HSE06 hybrid DFT run on Sr2CaLaTe4 (#10) finished: average volume per atom = 35.0 Å3/atom
HSE06 hybrid DFT run on ordered Rb0.5Na0.5PbSb0.75As0.25 (#8) finished: average volume per atom = 35.8 Å3/atom
r2SCAN meta-GGA run on KB2BiO6 (#2) finished: average volume per atom = 13.5 Å3/atom
PET-OMAD-S (machine-learned potential) run on CsO (cesium peroxide) (#64) finished: average volume per atom = 25.0 Å3/atom; vs experiment: CsO (Immm): volume 26.11 Å³/atom (diffraction)
DFT (PBEsol) run on La7YGe3Se5 (R3m) finished: average volume per atom = 27.8 Å3/atom
DFT (PBEsol) run on BaAgSeF (P4/nmm) finished: average volume per atom = 21.5 Å3/atom
DFT (PBEsol) run on RuNi5Cu2 (#71) finished: average volume per atom = 11.0 Å3/atom
r2SCAN meta-GGA run on UAu2Al2 (Cmme) (remark: not the ground state; doubtful) finished: average volume per atom = 19.9 Å3/atom
AM05 run on AlVO4 (Fd-3m) finished: average volume per atom = 11.0 Å3/atom
r2SCAN+D3(BJ) run on Sb2SeTe2 (#2) finished: average volume per atom = 30.9 Å3/atom; vs experiment: Sb2SeTe2 (R-3m): volume 30.32 Å³/atom (302 K, diffraction)
vdW-DF3-opt2 run on CoCuInSb (#31) finished: average volume per atom = 16.7 Å3/atom
PET-OMat-S (machine-learned potential) run on NiAs-type titanium monosulfide finished: average volume per atom = 14.8 Å3/atom; vs experiment: volume 15.18 Å³/atom (diffraction)